Simulation summary

[PBE+U] Ba2VO4 (P21/c, No. 14): lattice constant a = 6.238 Å, lattice constant b = 7.752 Å, lattice constant c = 11.73 Å, β of the conventional cell = 117.4 ° [experiment: a = 6.019 Å (powder, Guinier XRD, on the paper's own axes)]
[DFT-PBEsol] Mg3As2 (Pn-3m, No. 224), ε_biax = +2.4% in the (001) plane: volume = 24.1 Å³ per atom [experiment: unstrained Mg3As2 (Pn-3m): volume 22.70 Å³/atom (diffraction)]
[PET-MAD-S 1.6+D3(BJ) (machine-learned potential)] AlGa5Se6, sheet, +1.5% biaxial strain in its plane: energy relative to the unstrained cell = 4.133 meV/atom, mean in-plane stress, positive in tension = 1.398 N/m
[PET-OMAD-S (machine-learned potential)] Ru2CuAl6 (C2/m, No. 12), external pressure of 5 GPa: volume = 13.3 Å³ per atom